Calculated properties

PbCdSeTe (R3m)
functional: PET-OMat-S (machine-learned potential)
remark: doubtful: it includes the strain energy of another functional's geometry
formation energy from the elements: -0.27 eV/atom

ordered InP0.25As0.5Sb0.25 (#6)
functional: DFT (PBE)
formation energy from the elements: -0.18 eV/atom

ordered Sc0.6In0.4N (#166)
functional: PET-OMat-S (machine-learned potential)
formation energy from the elements: -1.06 eV/atom

HfVPtSe6 (#156)
functional: DFT (PBE)
remark: doubtful: it includes the strain energy of another functional's geometry
formation energy from the elements: -0.78 eV/atom

MnFePt2 (#119)
functional: DFT (r2SCAN)
remark: not the ground state; doubtful: it includes the strain energy of another functional's geometry
formation energy from the elements: -0.42 eV/atom

rhombohedral perovskite lanthanum gallate, started as R-3c
functional: MACE-MPA-0+D3(BJ) (machine-learned potential)
formation energy from the elements: -2.95 eV/atom

ordered GaTe0.5S0.5 (#166)
functional: DFT (r2SCAN)
formation energy from the elements: -0.26 eV/atom

NaInSi2O6 (#15)
functional: MACE-MPA-0 (machine-learned potential)
formation energy from the elements: -2.55 eV/atom

Ag2AuSn (Fm-3m)
functional: DFT (r2SCAN)
remark: doubtful: it includes the strain energy of another functional's geometry
formation energy from the elements: 0.07 eV/atom

PtNi3Ge2Si2 (P4mm)
functional: DFT (PBE)
formation energy from the elements: -0.34 eV/atom

Pd2Pt3Ni3 (#47)
functional: MACE-MPA-0 (machine-learned potential)
formation energy from the elements: -0.04 eV/atom

KFeSe2O8 (P321)
functional: PBE+U
formation energy from the elements: -1.42 eV/atom

PdPtI4 (#7)
functional: DFT (LDA)
formation energy from the elements: -0.58 eV/atom

Re2AlB2 (#65)
functional: DFT (PBEsol)
formation energy from the elements: -0.24 eV/atom

TaReTe4 (#187)
functional: DFT (r2SCAN)
remark: doubtful: it includes the strain energy of another functional's geometry
formation energy from the elements: -0.13 eV/atom

CaFeGeO4 (#62)
functional: PBE+U
formation energy from the elements: -2.43 eV/atom

W2AlN (P63/mmc)
functional: PET-OMat-S (machine-learned potential)
formation energy from the elements: -0.09 eV/atom

Cu8O3S (#111)
functional: DFT (PBE)
remark: doubtful: it includes the strain energy of another functional's geometry
formation energy from the elements: -0.27 eV/atom

NbPtSe4 (#10)
functional: DFT (PBE)
remark: doubtful: it includes the strain energy of another functional's geometry
formation energy from the elements: -0.45 eV/atom

SbNiS3 (C2/m)
functional: rVV10
formation energy from the elements: -0.22 eV/atom

GeNiSi (#216)
functional: DFT (PBE)
formation energy from the elements: -0.22 eV/atom

ScVNb2O8 (C222)
functional: DFT (PBEsol)
formation energy from the elements: -2.85 eV/atom

Ge2NF (#39)
functional: rev-vdW-DF2
formation energy from the elements: -0.47 eV/atom

Nb3W3C2N4 (#8)
functional: DFT (PBE)
formation energy from the elements: -0.54 eV/atom

Cu2GaAlO4 (P-3m1)
functional: vdW-DF-cx
formation energy from the elements: -1.80 eV/atom

ordered PbS0.5Se0.5 (#38)
functional: DFT (LDA)
formation energy from the elements: -0.53 eV/atom

ordered PdGe0.25Si0.75 (#6)
functional: LAK
remark: doubtful: it includes the strain energy of another functional's geometry
formation energy from the elements: -0.29 eV/atom

CdI2-type silicon disulfide
functional: PBE+D3
remark: doubtful: it includes the strain energy of another functional's geometry
formation energy from the elements: -0.66 eV/atom
observed: SiS2 (Ibam): formation enthalpy -250 kJ/mol, or -0.88 eV/atom (298 K, thermochemical tables)

HfTiNb2N4 (Pmm2)
functional: DFT (PBEsol)
formation energy from the elements: -1.60 eV/atom

InAuO (#67)
functional: DFT (PBEsol)
formation energy from the elements: -0.27 eV/atom

ZnSnPAs (#156)
functional: DFT (LDA)
formation energy from the elements: -0.13 eV/atom

LaIr3Si2 (P6/mmm)
functional: PET-MAD-S 1.6 (machine-learned potential)
formation energy from the elements: -1.02 eV/atom